- tetragonal TiSrO3, substitutional Bi impurity at the Sr site, 12.5% Bi: r2SCAN+rVV10 theoretical widest band gap in the vicinity of the Fermi level 2.516 eV, theoretical E_gap (HOMO-LUMO) 0.000 eV [experiment: undoped TiSrO3 (perovskite, I4/mcm): band gap 3.26 eV (single crystal, 3 K, optical absorption)]
- Sn3VS4Te4 [P3m1, no. 156], substitutional P impurity at the S site (site 4 of 4), 1 in 12: r2SCAN+D3(BJ) (remark: doubtful: the cells may differ in a second way, such as a distortion that only some of them made, so their differences needn't come from the stated change) N(E) within ~0.4 eV of E_F 0.459 states/eV per atom, near-E_F spin polarization 24.56 %, total spin magnetic moment of the cell 3.746 μB, largest single-site spin moment (m_max) 1.703 μB
- Sn3Pd4Mg2, (001) film, about 9 Å thick ({0001} on the underlying hexagonal axes): PBEsol work function Φ 4.68 eV
- ordered Mg0.5Cd0.5S(010) slab [Pmc21, no. 26], 21.1 Å film: r2SCAN VBM depth below vacuum 6.64 eV
- Al4CO4 [Cmc21, no. 36], substitutional Nb impurity at the Al site (site 3 of 3), 4.17% Nb: HSE06 theoretical widest band gap in the vicinity of the Fermi level 2.279 eV, theoretical E_gap (HOMO-LUMO) 1.989 eV, total spin magnetic moment of the cell 2 μB
- ordered Ir3In0.5Al0.5 [P4/mmm, no. 123], substitutional Pd impurity at the Ir site (next to 4 In and 8 Ir), 1 in 24: PBEsol+DMFT largest local d moment surviving at long times in the paramagnet 0.000 μB, largest instantaneous d-electron local moment 0.752 μB
- NbTa2(10-10) slab [P-3m1, no. 164], 16.1 Å film: PBEsol surface energy per unit area 2.97 J/m^2
- SnLa2Se5, (100) film, about 12 Å thick (on the ordered crystal's own axes): TM (remark: doubtful) work function Φ 5.23 eV